formula & space group & system & functional & remark & result & observed \\
\hline
orthorhombic MgGeO$_2$ & Cmc2$_1$, #36 & +1.5% uniaxial strain along [010], other dimensions held & DFT (LDA) & - & hole eff. mass (directional harmonic avg.) 1.002 m₀ & - \\
orthorhombic BaAuFeAs$_2$ & F222, #22 & - & DFT-PBE & - & V/N 23.1 Å³/atom & - \\
InBPSb & R3m & - & DFT-PBEsol & - & stiffness matrix element C13 36.44 GPa; stiffness matrix element C33 183.8 GPa; stiffness matrix element C44 37.15 GPa; Poisson's ratio from the Hill-averaged bulk and shear moduli 0.249; estimated Vickers hardness (empirical correlation) 7.001 GPa; longitudinal sound velocity v$_l$ (polycrystalline) 5.086 km s⁻¹ & - \\
TiSSe & R3m & - & PBE+D3(BJ) & - & Fermi-surface average of v$_F$ 1.930 10⁵ m/s & - \\
L11 CoPt & - & - & LAK & doubtful: it includes the strain energy of another functional's geometry & formation energy -0.13 eV/atom & CoPt (P4/mmm): formation enthalpy -25 kJ/mol (thermochemical compilation) \\
Ga3AlSe6 & R3 & - & DFT-PBEsol & - & stiffness matrix element C44 16.86 GPa; Poisson's ratio from the Hill-averaged bulk and shear moduli 0.355; longitudinal sound velocity v$_l$ (polycrystalline) 4.389 km s⁻¹; S-wave velocity of the polycrystalline material 2.083 km s⁻¹; θ$_D$ from elastic constants 252.7 K & - \\
cubic Ba$_2$SnTiO$_6$ & Fm-3m, #225 & +1% biaxial strain in the (001) plane & DFT-PBE & - & frequency of the lowest Γ-point optical mode (negative values denote imaginary frequencies) 108.1 cm⁻¹; direction-averaged optical dielectric constant 5.370; n$_∞$ (orientational average) 2.317; linear birefringence (e-ray index minus o-ray index) 0.001 & - \\
W$_2$S$_3$Se & - & free-standing 2D crystal, +4% uniaxial strain along a shortest lattice vector, other dimensions held & hybrid DFT (HSE06) & doubtful & conduction band minimum below the vacuum level 3.83 eV & - \\
tetragonal BaLiTeF & P4/nmm, #129 & - & PBE+D3(BJ) & - & θ$_D$ from elastic constants 256.6 K & - \\
ZrWS4 & P2/m & - & rev-vdW-DF2 & - & V/N 19.5 Å³/atom & - \\
TiTaWMo & Cmm2 & - & PET-OMAD-S (machine-learned potential) & - & V/N 16.0 Å³/atom & - \\
nickel & - & - & DFT-PBE & - & D(E) averaged from about 0.2 eV below to about 0.2 eV above E$_F$ 1.633 states/eV per atom; Fermi-surface average of v$_F$ 2.878 10⁵ m/s; near-E$_F$ spin polarization -78.87 %; max. atomic spin moment m$_s$ 0.632 μ_B; Voigt–Reuss–Hill shear modulus 93.58 GPa; Hill-averaged Young's modulus 241.9 GPa & ordered moment 0.62 μB (for Ni, neutron scattering), shear modulus 77 GPa, Young's modulus 210 GPa (fcc) \\
InN & F-43m & - & hybrid DFT (HSE06) & - & calculated minimum vertical band gap 0.362 eV & band gap 0.61 eV (zincblende, direct) \\
tetragonal Ag$_3$Cl$_2$Br & I4/mmm, #139 & - & PBE0@PBE & - & calculated minimum vertical band gap 4.806 eV & - \\
monoclinic Ge$_3$Si$_3$N$_8$ & Pm, #6 & - & DFT (LDA) & - & hole eff. mass (directional harmonic avg.) 1.189 m₀ & - \\
rhombohedral InGaO$_3$ & R3c, #161 & - & PET-MAD-S 1.6+D3(BJ) (machine-learned potential) & - & V/N 10.9 Å³/atom & InGaO3 (P63/mmc): volume 11.42 Å³/atom (diffraction) \\
SnSiO4 & Pc & +3% biaxial strain in the (001) plane & DFT (r2SCAN) & - & V/N 17.9 Å³/atom & - \\
Cs2SeBr6 & Fm-3m & - & DFT-PBEsol & - & V/N 33.8 Å³/atom & - \\
trigonal Cd$_2$SSe & P3m1, #156 & +3% biaxial strain in the (11-20) plane, other dimensions held & DFT-PBE & without LO-TO splitting & maximum zone-center phonon frequency (no LO-TO splitting) 223 cm⁻¹ & - \\
rhombohedral Ta$_2$Nb$_3$C$_5$ & R-3m, #166 & on the lattice of Ta2Nb3N5 & DFT-PBE & - & D(E) averaged from about 0.2 eV below to about 0.2 eV above E$_F$ 0.340 states/eV per atom & - \\
Cr & Im-3m & - & DFT-PBEsol & - & stiffness matrix element C44 102.6 GPa; Poisson's ratio from the Hill-averaged bulk and shear moduli 0.301; longitudinal sound velocity v$_l$ (polycrystalline) 7.689 km s⁻¹; S-wave velocity of the polycrystalline material 4.101 km s⁻¹; θ$_D$ from elastic constants 611.2 K & C44 100.8 GPa (bcc, single crystal, 298 K, adiabatic), Poisson's ratio 0.2134 (cubic, 298 K), longitudinal speed of sound 6.61 km/s (at 293 K), transverse speed of sound 4.005 km/s (polycrystal, 293 K), Debye temperature 630 K (compiled low-temperature limit) \\
tetragonal CdMg$_3$O$_4$ & P-4m2, #115 & - & DFT-PBEsol & - & V/N 12.9 Å³/atom & - \\
4H-carborundum & - & +2.4% uniaxial strain along [1-100] & DFT (r2SCAN) & - & hole eff. mass (directional harmonic avg.) 0.685 m₀; strain energy 9.020 meV/atom; longitudinal stress in uniaxial tension (+) or compression (−) 11.66 GPa & unstrained SiC (4H, P63mc): hole mass 1 m_e (density-of-states) \\
orthorhombic LiInOTe & Pmm2, #25 & +0.8% biaxial strain in the (001) plane & DFT (LDA) & - & D(E) averaged from about 0.2 eV below to about 0.2 eV above E$_F$ 0.232 states/eV per atom; Fermi-surface average of v$_F$ 4.467 10⁵ m/s & - \\